Calculated properties

According to r2SCAN meta-GGA, Ta2Zn3Al14Ge (tantalum zinc aluminum germanide) in P21/m has a volume per atom of 15.8 Å³ per atom. According to optB86b-vdW, PrN (praseodymium nitride) in R3m has a volume per atom of 17.5 Å³ per atom. As measured, PrN (Fm-3m) has a volume of 17.12 Å³/atom (diffraction). At the r2SCAN meta-GGA level, NiFe2Al2Te3 (nickel iron aluminum telluride) in P-3m1 shows a volume per atom of 23.3 Å³ per atom. At the r2SCAN meta-GGA level, Mn4FeS5 in C2/m shows a volume per atom of 18.0 Å³ per atom. According to r2SCAN meta-GGA, ThHg3 intermetallic in P63/mmc has a volume per atom of 24.8 Å³ per atom. Experimentally, it has a volume of 23.94 Å³/atom (diffraction). According to HSE06 hybrid DFT, ordered RbAl3GeSb1.5As0.5 in Pm has a volume per atom of 28.8 Å³ per atom. According to HSEsol, Mg2TaN3 (magnesium tantalum nitride) in C2/c has a volume per atom of 10.1 Å³ per atom. According to r2SCAN meta-GGA, Cl1 F7 H16 N8 Zn8 in P1 has a volume per atom of 12.6 Å³ per atom.